Computed values

W2MoReS8 (space group P3m1) (-2.4% axial strain in the [11-20] direction) was studied in PBE+D3(BJ), where its D(E) averaged from about 0.4 eV below to about 0.4 eV above EF equals 0.239 states/eV per atom, its ΔE vs. the undeformed cell equals 6.393 meV per atom and its uniaxial stress (+ tensile, − compressive) equals -5.111 GPa. Within rigid-ion Morse (force field), β-quartz silica (+1% axial strain in the [0001] direction) is found to have a volume of 13.9 A^3/atom. When unstrained SiO2 (P6222) is measured, the volume is 13.23 Å³/atom (diffraction). MgFeO3 (space group R-3) was studied in PBE, where its lattice parameter a equals 4.954 Å, its c lattice constant equals 13.74 Å, its calculated density equals 4.373 g cm⁻³, its mean NN distance equals 1.919 Å, its shortest Fe nearest-neighbour distance equals 1.892 Å and its longest Fe–neighbour distance in the first coordination sphere equals 1.898 Å. Within PBE, Zr3TiNb2N6 (space group Pm) is found to have a volume of 11.3 A^3/atom. A two-dimensional structure of ordered AlSe0.5S0.5 was studied in r2SCAN, where its electron effective mass m* equals 0.53 m0. Within PBE, In5BN3P3 (space group Cm) is found to have a formation energy per atom of 0.22 eV/atom. W2GeSiO8 (space group Cmm2) was studied in PBE, where its formation energy per atom equals -1.85 eV/atom. NiCu2Zn (space group P4/mmm) (-1% biaxial strain in the (001) plane) was studied in PBEsol, where its volume equals 11.3 A^3/atom. In experiments on unstrained NiCu2Zn (P4/mmm), the volume is 12.01 Å³/atom (diffraction). ZrCo2 (space group Fd-3m) (under biaxial strain of +0.5% in the (001) plane) was studied in PBEsol, where its volume equals 13.2 A^3/atom. In the lab, unstrained ZrCo2 (Fd-3m) shows a volume of 13.89 Å³/atom (diffraction). Within r2SCAN, WSnS4 (space group Imma) (-0.5% uniaxial strain along [010]) is found to have a longest Sn–neighbour distance in the first coordination sphere of 2.635 Å and an average transverse strain of 0.112 %. CoCuAl2 (space group P4mm) was studied in r2SCAN, where its magnetization M equals 0.22 μB/atom. Within PET-OMAD-S (machine-learned potential), InGa3Sb3As (space group P3m1) is found to have a volume of 28.5 A^3/atom. Mg5CuO6 (space group Cm) was studied in r2SCAN+D3(BJ)-ATM, where its magnetization M equals 0.08 μB/atom. Within PET-MAD-S 1.6 (machine-learned potential), ordered Ta0.5Nb0.5N (space group P-6m2) is found to have a lowest Γ-point phonon frequency excluding acoustic modes (imaginary reported as negative) of 152.4 cm^-1. C15 LaNi2 (space group Fd-3m) (+1.5% biaxial strain in the (111) plane, other dimensions held) was studied in PBE, where its mean NN distance equals 2.767 Å, its shortest La nearest-neighbour distance equals 3.059 Å and its longest La–neighbour distance in the first coordination sphere equals 3.229 Å. CaVMn2O7 (space group Pmmn) was studied in PBE+U, where its largest atomic spin magnetic moment equals 2.900 μ_B.